Crystal & Space group & Case & Functional & Remark & Result & experiment \\
\hline
In2GaSb3 & #8 & substitutional Te on the Sb site (Te(Sb)) (next to 2 Ga and 2 In), 1/15 substitution & r²SCAN & - & unit cell dimension a 7.885 Å; lattice parameter b 13.65 Å; lattice constant c 4.569 Å; average bond length at the dopant site (4 nearest neighbors) 2.890 Å; volume change per atom 1.638 % & - \\
Sn3Hf3S6Te5Se & #157 & - & PBE & doubtful: it includes the strain energy of another functional's geometry & excess enthalpy over a mechanical mixture of P3m1 SnHfS2Se2 and P3m1 SnHfS2Te2 4.970 meV atom⁻¹ & - \\
ZnAsS(010) slab & #62 & 3.7 Å thick film & r²SCAN & - & average nearest-neighbour interatomic distance 2.292 Å; slab thickness between the outermost nuclei 2.062 Å; minimum nearest-neighbour distance 2.261 Å & - \\
NaSnP & #36 & biaxially strained by +1% in the ordered crystal's own (10-10) plane & HSE03 & - & calculated maximum bandgap in the neighbourhood of the Fermi energy 0.857 eV; calculated energy separation between the highest filled and lowest empty states 0.857 eV & unstrained NaSnP (P63mc): band gap 0.95 eV (powder, diffuse reflectance) \\
In3AuSn(010) slab & #8 & 5.2 Å thick film & MACE-MPA-0 (machine-learned potential) & - & E_surf 0.44 J/m² & - \\
YNbSi4 & #38 & neutral C at an interstitial site (C(i)), 30-atom supercell & PBEsol & - & max. displacement of host atoms 0.233 Å & - \\
4H-Ag(0001) slab & - & 4.7 Å thick film & PBE+D2 & doubtful: it includes the strain energy of another functional's geometry & E_surf 1.30 J/m² & Ag (Fm-3m): mean surface energy 1.14 J/m² \\
Si9C8As & #8 & intermediate pair configuration & PBE & - & calculated maximum bandgap in the neighbourhood of the Fermi energy 1.561 eV; calculated energy separation between the highest filled and lowest empty states 0.000 eV & - \\